Simulation summary

## Ti2MnIr2NiAl2 [P-4m2]
DFT-HSE06 results
volume: 13.3 Å³/atom

## LaAu4Al3 [No. 123]
PET-OMAD-S (machine-learned potential) results
volume: 19.6 Å³/atom

## Hf5ScRh4 [No. 123]
DFT-PBEsol results
volume: 17.7 Å³/atom

## cubic perovskite PbSnO3 [Pm-3m]
DFT-PBEsol results
volume: 13.4 Å³/atom
observed: PbSnO3 (Fd-3m): volume 15.39 Å³/atom (diffraction)

## Ti6O [P-31c], +1% biaxial strain in the (0001) plane
DFT-r2SCAN results
volume: 15.5 Å³/atom
observed: unstrained Ti6O (P-31c): volume 15.49 Å³/atom (diffraction)

## Cd5Hg2STe6 [No. 8], -2.4% biaxial strain in the (001) plane
PET-MAD-S 1.6+D3(BJ) (machine-learned potential) results
volume: 32.5 Å³/atom

## AgCu2Al5 [No. 8]
DFT-HSE06 results
volume: 15.1 Å³/atom

## cadmium tin arsenide [No. 40]
DFT-PBEsol results
volume: 28.2 Å³/atom

## GeGa2S4 [C2/m]
DFT-r2SCAN results
volume: 19.8 Å³/atom

## C16H4Cl4N4 [No. 2], at 0.5 GPa
r2SCAN+D3(BJ) results
remark: doubtful: the cell isn't fully relaxed
volume: 12.1 Å³/atom
observed: C16H4Cl4N4 (P-1) at ambient pressure: volume 12.89 Å³/atom (296 K, diffraction)

## C10H4Cl5NO2S [No. 2]
rVV10 results
volume: 14.8 Å³/atom
observed: volume 15.86 Å³/atom (294 K, diffraction)

## CaNbNO2 [I4/mcm]
PET-OMat-S (machine-learned potential) results
volume: 12.6 Å³/atom